compound; symmetry; method; remark; mean atomic volume [A^3/atom]; experimental value
ScNbSi; P4/nmm; r²SCAN; -; 18.6; -
TlHfS2F; P2_1/m; r²SCAN; -; 23.7; -
V9Ir intermetallic; C2/m; MACE-MPA-0 (machine-learned potential); -; 13.5; -
alpha-CuInSe2; -; r²SCAN; -; 24.6; volume = 24.29 Å³/atom (diffraction)
thallium nickel oxide (TlNiO3); Pnma; PET-OMat-S (machine-learned potential); -; 11.3; TlNiO3 (P21/c): volume = 10.66 Å³/atom (diffraction)
gallium aluminum sulfide (GaAlS3); Cmc2_1; r2SCAN+D3(BJ); -; 19.5; -
strontium zirconium nitride (SrZrN2); Imma; MACE-MPA-0 (machine-learned potential); -; 14.7; -
Cu3Al intermetallic; C2/m; GGA-PBEsol; doubtful: it relaxed to a cell whose proportions differ from the given one's by over 8%; 12.0; -
MgTeO4; F-43m; r²SCAN; -; 26.2; -
Ta2Ti2Mo5 intermetallic; Fmm2; r²SCAN; -; 16.2; -
Nb4CoNi7 intermetallic; P-3m1; GGA-PBEsol; -; 12.4; -
CsVCl6; F-43m; GGA-PBEsol; -; 31.7; -
Zr6MnBi2 intermetallic; P-62m; PET-OMat-S (machine-learned potential); -; 22.3; -
FeCuSbAsO6; R3; CHGNet 0.3.0 (machine-learned potential); -; 12.1; -
CaLa2Ni2 intermetallic; Cmmm; r²SCAN; -; 26.7; -
Ta10CuPd intermetallic; P-1; GGA-PBEsol; -; 17.0; -